- tetragonal ordered Ca3Sn0.5Ge0.5O (#123), -1.2% (001) biaxial strain: PBE+D3(BJ) elastic strain energy 2.773 meV atom⁻¹, direction-averaged in-plane stress σ_ip (positive for tension) -1.784 GPa
- tetragonal O8ScSi2Ta (#119): SevenNet-l3i5 (machine-learned potential) Hill shear modulus 99.92 GPa, Young's modulus E in the Hill approximation 261.8 GPa, elastic stiffness c11 402.2 GPa, elastic stiffness c12 98.60 GPa, elastic stiffness c13 153.4 GPa, elastic stiffness c33 472.6 GPa
- monoclinic MoNb (#10): PET-OMat-S (machine-learned potential) heat of formation -0.05 eV atom⁻¹
- stannite-type copper cadmium tin selenide, +2% (001) biaxial strain: DFT-PBE elastic strain energy 2.862 meV atom⁻¹
- monoclinic As7Ga5In2 (#8), Cm ordering, 33% unlike pairs: PET-MAD-S 1.6 (machine-learned potential) total energy minus that of the Cm configuration in which 48% of pairs are unlike 1.373 meV atom⁻¹
- hexagonal O2RbSc (#194), -4.5% (0001) biaxial strain: DFT-r2SCAN hole effective mass (harmonic mean over directions) 1.246 m0, elastic strain energy 57.66 meV atom⁻¹, direction-averaged in-plane stress σ_ip (positive for tension) -15.24 GPa
- rhombohedral AsGa7P6 (#160), applied [0001]–[1-100] shear of +2.25%: DFT-PBE hole effective mass (harmonic mean over directions) 0.215 m0, elastic strain energy 1.511 meV atom⁻¹, τ 1.015 GPa
- Mg6SSe5 (R3): DFT-r2SCAN mass per unit volume 3.089 g cm⁻³, mean nearest-neighbor separation 2.525 Å, unit-cell parameter a 7.256 Å, c lattice constant 20.25 Å, average Mg-site bond length (4 nearest neighbors) 2.555 Å
- 4H-zinc monosulfide, -0.75% (0001) biaxial strain: PBE+D3(BJ) atomic volume 19.6 Å^3/atom [experiment: unstrained ZnS (4-layer polytype, P63mc): volume = 19.81 Å³/atom (diffraction)]
- trigonal barium metaantimonate (BaSb2O6) (#162), -3.6% (11-20) biaxial strain: HSE06@PBE calculated E_g^dir 4.802 eV
- Hf4S7Se (P3m1), -2.25% biaxial strain in the (0001) plane, other dimensions held: PBE+D3(BJ) (remark: without LO-TO splitting) highest Γ-point phonon frequency 339 cm-1
- orthorhombic C2Ge2PbZr3 (#35): TPSS (remark: doubtful: it includes the strain energy of another functional's geometry) heat of formation 0.11 eV atom⁻¹